Calculated properties

## Pd₃TeSe₅ [P2₁, monoclinic]
r2SCAN+rVV10 results
mean atomic volume: 22.9 Å^3/atom

## Y₂Os₂Rh₃B₄ [Fmmm, orthorhombic]
r2SCAN meta-GGA results
mean atomic volume: 13.7 Å^3/atom

## Na₃CuFe₂O₆ [C2/m, monoclinic]
r2SCAN+U results
mean atomic volume: 10.4 Å^3/atom

## Ca2Pd3Be [R-3m]
r2SCAN meta-GGA results
mean atomic volume: 17.6 Å^3/atom

## TmIn3 [Pm-3m]
DFT (PBE) results
mean atomic volume: 24.7 Å^3/atom
expt.: volume = 23.53 Å³/atom (diffraction)

## Fe₃Ir₂ [P3̄m1, trigonal]
r2SCAN meta-GGA results
mean atomic volume: 13.2 Å^3/atom

## KInZr2O6 [R-3]
r2SCAN+rVV10 results
mean atomic volume: 17.2 Å^3/atom

## Ti₃AlC₄ [Immm, orthorhombic]
r2SCAN meta-GGA results
mean atomic volume: 9.9 Å^3/atom